Simulation summary

## CaGa$_2$N$_2$ (No. 166)
hybrid DFT (HSE06) results
formation energy: -0.6 eV/atom

## Th$_3$C$_2$As (No. 164), compare: mixture
DFT (LDA) results
calculated band gap in LDA: 0.00 eV

## NaF (Cmcm)
r²SCAN+rVV10 results
density: 2.51 g/cm³
energy above competing phases: 41 meV/atom
cohesive energy: 3.95 eV/atom
experiment: NaF (Fm-3m): cohesive energy 181.8 kcal/mol; NaF (villiaumite, cubic, Fm-3m): density 2.79 g/cm³

## SnS (No. 40)
rev-vdW-DF2 results
volume: 24 Å³/atom
experiment: SnS (Pnma): volume 24.19 Å³/atom (diffraction)

## spinel CdIn$_2$O$_4$
r²SCAN with independent particles and HSE06's gap, where absorption reaches 1 per μm results
remark: by direct transitions alone, 0.41 eV above the indirect gap
photon energy at which absorption reaches 1 per μm: 2.93 eV

## Tm$_3$ScTe$_6$ (No. 12)
DFT (r2SCAN) results
remark: 4f moments left out
net magnetic moment: 0.0 μB/atom

## Li10AuN3 (Pmmm, no. 47)
r²SCAN+rVV10 results
volume: 12 Å³/atom

## CsGa$_7$ (No. 166)
r²SCAN+rVV10 results
spin polarisation of the current, negative for the minority spin: 0.0 %
root-mean-square Fermi velocity: 4.88 10⁵ m/s
lowest plasma frequency of any direction: 0.94 eV
resistivity times mean free path: 48.7 10⁻¹⁶ Ω m²
resistivity times mean free path, along the best axis: 35.2 10⁻¹⁶ Ω m²
resistivity times mean free path, along the worst axis: 208.6 10⁻¹⁶ Ω m²